Simulation summary

optB88-vdW run on GaBPAs (No. 160) finished: elastic constant C13 = 35.14 GPa, elastic constant C33 = 221.7 GPa, elastic constant C44 = 59.31 GPa, Poisson's ratio (Hill average) = 0.200, Vickers hardness (empirical estimate) = 10.23 GPa, longitudinal speed of sound in a polycrystal = 6.440 km/s
DFT-PBEsol run on CuPtCo₃ (No. 160), P = 2.5 GPa finished: density of states within about 0.2 eV of the Fermi level = 0.929 states/eV per atom, spin polarisation near the Fermi level = -65.59 %, largest spin moment on one atom = 1.728 μB
DFT (LDA) run on Se7O6F30 (R-3) finished: calculated smallest direct gap = 2.062 eV
DFT-r2SCAN run on InFeLa₂ (No. 123) (remark: doubtful: it relaxed to a cell whose proportions differ from the given one's by over 8%) finished: magnetic moment = 0.43 μB per atom
DFT-r2SCAN run on FeSbO4 (C2) (remark: doubtful: it includes the strain energy of another functional's geometry) finished: formation energy = -1.30 eV per atom
rev-vdW-DF2 run on C₄H₂₀Cl₆Ir₂O₆ (No. 2), under biaxial strain of +1.6% in the (001) plane (remark: doubtful) finished: electron effective mass = 3.79 electron masses
PET-OMAD-S (machine-learned potential) run on potassium bromoplatinate (No. 128), under biaxial strain of +2.25% in the (001) plane finished: volume = 30.4 Å³ per atom; vs experiment: unstrained K2PtBr6 (Fm-3m): volume 30.80 Å³/atom (diffraction)
DFT-HSE06 run on AlIn₈ (No. 139) finished: volume = 25.6 Å³ per atom
HSE06+D3(BJ) run on Cu₄Sb₄Se₃STe₄ (No. 6), under biaxial strain of -2% in the (001) plane finished: calculated band gap = 0.87 eV
DFT-r2SCAN run on Pb4CaTe5 (R-3m) finished: volume = 34.6 Å³ per atom
DFT-PBEsol run on Ni₂MnNb (No. 139) (remark: without LO-TO splitting) finished: highest zone-center phonon = 265 cm⁻¹
OFR2 run on Cu₂AgRu (No. 10) finished: density of states within about 0.2 eV of the Fermi level = 0.445 states/eV per atom, mean Fermi velocity = 4.961 10⁵ m/s
DFT-PBEsol run on In2GaAlN4 (Imm2), +1% biaxial strain in the (001) plane finished: hole mass (harmonic mean over directions) = 0.715 m_e, energy relative to the unstrained cell = 1.215 meV/atom, mean in-plane stress, positive in tension = 1.507 GPa
vdW-DF3-opt1 run on ZrHf₄SSe₉ (No. 156) finished: volume = 24.4 Å³ per atom
PET-OMat-S (machine-learned potential) run on Zr₂N₂Te (No. 71), +3% (001) biaxial strain, out-of-plane dimension fixed finished: energy relative to the unstrained cell = 29.42 meV/atom, mean in-plane stress, positive in tension = 7.491 GPa
B1WC run on ScLuNa₂Te₄ (No. 10) finished: volume = 29.0 Å³ per atom
MACE-MPA-0 (machine-learned potential) run on LaPt2Zn2 (I4/mmm) (remark: without LO-TO splitting) finished: highest zone-center phonon = 163 cm⁻¹
DFT-r2SCAN run on LuPtSi (I41md) finished: calculated band gap = 0.00 eV
DFT-PBEsol run on HgAg₂SiS₃Se (No. 8) finished: lattice constant a = 8.003 Å, lattice constant b = 7.856 Å, lattice constant c = 6.940 Å, density = 5.732 g/cm³, mean distance to the nearest neighbour = 2.304 Å, β of the conventional cell = 124.7 °
DFT-PBEsol run on ZnGeTe₂ (No. 123) finished: calculated band gap = 0.00 eV
GLLB-SC run on Bi2WO6 (Aea2), -2% biaxial strain in the (100) plane finished: calculated band gap = 3.46 eV
DFT-r2SCAN run on GaAu₂RuSc₄ (No. 166) finished: formation energy = -0.76 eV per atom
DFT-r2SCAN run on VBiF₆ (No. 225) finished: spin polarisation near the Fermi level = 100 %, largest spin moment on one atom = 1.882 μB
DFT-r2SCAN run on Sn₂CdNa₆ (No. 12), under biaxial strain of -1% in the (100) plane finished: lattice constant a = 10.30 Å, lattice constant b = 5.402 Å, lattice constant c = 9.261 Å, density = 3.162 g/cm³, mean distance to the nearest neighbour = 3.026 Å, shortest distance from Na to its first shell of neighbours = 3.136 Å